DFT results

DFT-HSE06 gives orthorhombic Sn3HfO8 in C222 a calculated Eg (direct) of 4.340 eV, an arithmetic mean of the Voigt and Reuss shear moduli of 54.45 GPa, an isotropic Young's modulus in the Voigt–Reuss–Hill (VRH) scheme of 148.2 GPa, a Poisson's ratio (Voigt–Reuss–Hill average) of 0.361, a polycrystalline P-wave velocity of 6.115 km/s and a transverse sound velocity vt of the polycrystalline aggregate of 2.852 km/s. HSE06+D3(BJ) gives C10H5ClF2N2OS in P-1 a calculated Eg (direct) of 3.659 eV. DFT-HSE06 gives monoclinic Ru2SiGe in P2_1 a calculated Eg (direct) of 0.772 eV. In experiments on RuSi0.5Ge0.5 (alloy, P213), the band gap is 0.2 eV (electrical transport). evGW0@r²SCAN predicts that orthorhombic BaPbSnO4 in Cmc2_1 has a calculated Eg (direct) of 4.396 eV.